First-principles data

| formula | space group | case | measured | method | remark | V/N [Å^3/atom] |
|---|---|---|---|---|---|---|
| GaAlBAs3 | P3m1 | at 7.5 GPa | - | r²SCAN | - | 18 |
| TaTi₅ | P-62m, #189 | - | - | PET-OMat-S (machine-learned potential) | - | 17 |
| CdHfO3 | Cmcm | - | - | LDA | - | 12 |
| Ag₂Rb₂SeTe | P-6m2, #187 | (10-10)-plane biaxial strain: -1% | - | ωB97X | - | 32 |
| AlZnNi | Pmmm, #47 | - | - | LDA | - | 14 |
| GaZnTiMg | Pmmm, #47 | - | - | r²SCAN | - | 16 |
| Hf3InB | Pm-3m | - | - | r²SCAN | - | 19 |
| ordered Sn₀.₂₅Si₀.₇₅ | Pmmn, #59 | - | - | PET-OMAD-S (machine-learned potential) | - | 23 |
| Al₂CdZnCl₈ | P1, #1 | - | - | HSE06+D3(BJ) | - | 26 |
| PtSSe | P2/m, #10 | - | - | HSE06+D3(BJ) | doubtful: it relaxed to a cell whose proportions differ from the given one's by over 8% | 18 |
| N2S3O2 | C2/c | at 8 GPa | - | SCAN+rVV10 | - | 13 |
| Nb3Rh | Pm-3n | - | volume 16.73 Å³/atom (diffraction) | PET-OMat-S (machine-learned potential) | - | 17 |